Computed values

| Formula | Space group | System | Method | Remark | Result | observed |
|---|---|---|---|---|---|---|
| hexagonal PbMg7 | P-6m2, No. 187 | - | SCAN | - | formation energy -0.06 eV/atom | - |
| monoclinic Pb10Ca3Sr3 | C2, No. 5 | - | r2SCAN | - | formation energy -0.54 eV/atom | - |
| rhombohedral SrLi2Na2P2 | R-3m, No. 166 | - | r2SCAN | - | a-axis length 4.443 angstrom; length of lattice vector c 25.53 angstrom; density ρ 2.390 g/cm^3; average nearest-neighbor distance 2.764 angstrom | - |
| monoclinic VHfS4 | C2/m, No. 12 | in the HfSnS4 lattice | LDA | - | net magnetic moment μ 0.17 μB per atom | - |
| VGa4 | Im-3m | - | PBEsol | - | average volume per atom 18.9 Å^3/atom | - |
| tetragonal Ni2RuCdC | P4/mmm, No. 123 | - | LAK | doubtful: it includes the strain energy of another functional's geometry | formation energy 0.10 eV/atom | - |
| orthorhombic Zn3IrHf4 | Pmmm, No. 47 | - | LDA | - | near-Fermi-level density of states (DOS, window half-width ≈ 0.2 eV) 0.528 states/eV per atom | - |
| monoclinic Zr2Hf2Se7Te | Cm, No. 8 | uniaxially strained by +2% along [001] | HSE12s | - | calculated lowest direct bandgap 0.361 eV | - |
| orthorhombic GaCd5Mn2 | Pbam, No. 55 | - | r2SCAN+rVV10 | - | formation energy 0.03 eV/atom | - |
| trigonal Sn2AuAgCe2 | P3m1, No. 156 | - | MACE-MPA-0 (machine-learned potential) | - | formation energy -0.61 eV/atom | - |
| trigonal Fe2MgSr3O9 | P-3m1, No. 164 | (0001) biaxial strain, ε = -1.5% | SOGGA11 | - | harmonic mean of the directional hole effective masses 1.290 m0; highest spin moment of any atom 2.156 μB | - |
| ReNiZn4Cd2 | P4/mmm | - | MACE-MPA-0 (machine-learned potential) | - | formation energy 0.17 eV/atom | - |
| beta-GaS | - | uniaxially strained by -0.75% along [11-20] | CHGNet 0.3.0+D3(BJ) (machine-learned potential) | - | average volume per atom 20.6 Å^3/atom | unstrained GaS (P63/mmc): volume 21.57 Å³/atom (diffraction) |
| tetragonal NbHfPbBaO6 | P42/mmc, No. 131 | - | r2SCAN | - | formation energy -2.96 eV/atom | - |
| Fe3As | Pm-3m | - | PBEsol | - | wavenumber of the lowest-lying optical phonon at the Brillouin zone centre (negative if imaginary) 134.7 1/cm | - |
| trigonal AlCsAsH | P3m1, No. 156 | (0001) biaxial strain, ε = +2.4% | GW (G0W0@PBE) | - | calculated lowest direct bandgap 2.354 eV | - |
| triclinic TiSOCl6 | P-1, No. 2 | at 1 GPa | r2SCAN+D3(BJ) | - | longest Ti bond length in the first coordination shell 2.457 angstrom; dilatation ΔV/V -6.639 % | - |
| orthorhombic Pd3PtMg2 | Cmmm, No. 65 | ε_biax = +2.25% in the (001) plane, all other strains zero | r2SCAN+SOC | - | near-Fermi-level density of states (DOS, window half-width ≈ 0.2 eV) 0.429 states/eV per atom; E(ε) − E(0) 13.36 meV per atom; average in-plane normal stress (+ tensile, − compressive) 5.844 GPa | - |
| WMo2S3Se3 | Cm | - | HISS+SOC | - | calculated Eg 1.45 eV | - |
| trigonal BeNa2GeSb2 | P3m1, No. 156 | - | PBEsol | - | isotropic shear modulus μ (Hill approximation) 17.28 GPa; Young's modulus E in the Hill approximation 44.13 GPa; C11 95.93 GPa; C12 27.24 GPa; C13 11.54 GPa | - |
| cubic IrFe4Ti | F-43m, No. 216 | uniaxially strained by +2.4% along [001] | r2SCAN | doubtful | near-Fermi-level density of states (DOS, window half-width ≈ 0.2 eV) 0.848 states/eV per atom; spin polarisation of the electronic states near the Fermi level -57.86 %; highest spin moment of any atom 2.728 μB; orbital magnetic moment of the most magnetic element 0.082 μB; E(ε) − E(0) 4.241 meV per atom; uniaxial stress (tension positive) 4.426 GPa | - |
| tetragonal Ag6GeSO8 | I41/amd, No. 141 | (001) biaxial strain, ε = -1% | SevenNet-l3i5 (machine-learned potential) | - | average volume per atom 14.5 Å^3/atom | unstrained Ag6GeSO8 (I41/amd): volume 14.42 Å³/atom (diffraction) |
| NaCdF3 | R3c | - | r2SCAN | - | average volume per atom 14.2 Å^3/atom | - |
| Ru | - | - | GFN1-xTB (tight binding) | - | average volume per atom 14.1 Å^3/atom | volume 13.57 Å³/atom (diffraction) |